Computed values

[LAK] cubic Ti4N (Pm-3m): average volume per atom = 15 Å³/atom
[optB86b-vdW] tetragonal Mg2CuAu4 (I4/mmm): average volume per atom = 18 Å³/atom
[r2SCAN+D3(BJ)] SBr (Aea2) (remark: doubtful: it relaxed to a cell whose proportions differ from the given one's by over 8%): average volume per atom = 29 Å³/atom [experiment: volume 30.02 Å³/atom (diffraction)]
[PET-OMAD-S (machine-learned potential)] tetragonal Hf2RhGa (P4/mmm): average volume per atom = 17 Å³/atom
[LDA] Ag2Ga2SSe3 (C2), +0.8% biaxial strain in the (001) plane: average volume per atom = 23 Å³/atom
[r2SCAN] Zn4SSe3 (P-43m): average volume per atom = 22 Å³/atom
[optB88-vdW] Rb2TiBr4Cl2 (I4/mmm): average volume per atom = 30 Å³/atom
[PBEsol] trigonal CaZn5O6 (P31m): average volume per atom = 13 Å³/atom
[PBEsol+SOC] hexagonal CaPtAs (P-6m2): average volume per atom = 21 Å³/atom
[SevenNet-0 (machine-learned potential)] tetragonal Ti2W (I4/mmm), biaxially strained by -3% in the (001) plane: average volume per atom = 16 Å³/atom
[LAK] tetragonal CaPdAl6 (P4/mmm), biaxially strained by -0.8% in the (001) plane: average volume per atom = 19 Å³/atom
[r2SCAN+D3(BJ)] orthorhombic Rb2SiP2 (Ibam): average volume per atom = 29 Å³/atom
[HSE06] orthorhombic PtSi2 (Cmce): average volume per atom = 15 Å³/atom
[PBEsol] monoclinic SnTaSbO6 (C2): average volume per atom = 13 Å³/atom
[r2SCAN+D3(BJ)] trigonal Se: average volume per atom = 27 Å³/atom [experiment: volume 26.10 Å³/atom (diffraction)]
[PBEsol] InGa2Se2 (R3m): average volume per atom = 22 Å³/atom
[r2SCAN+D3(BJ)] MgCdO2 (R3m), at 8 GPa: average volume per atom = 13 Å³/atom
[LDA] monoclinic Cd3Sn2Te5 (C2/m): average volume per atom = 28 Å³/atom
[PBEsol] tetragonal Sr3Sc2O7 (I4/mmm): average volume per atom = 14 Å³/atom
[PBEsol] trigonal WTaSi2C4 (P3m1): average volume per atom = 12 Å³/atom
[PET-MAD-S 1.6 (machine-learned potential)] monoclinic KBrF2 (C2/m): average volume per atom = 24 Å³/atom
[PBEsol] hexagonal Hf2GaN (P63/mmc): average volume per atom = 15 Å³/atom
[r2SCAN] InGeSb2 (R-3m): average volume per atom = 26 Å³/atom
[SevenNet-0 (machine-learned potential)] triclinic CsKSb2SSe3 (P1), biaxially strained by -2.25% in the (001) plane: average volume per atom = 38 Å³/atom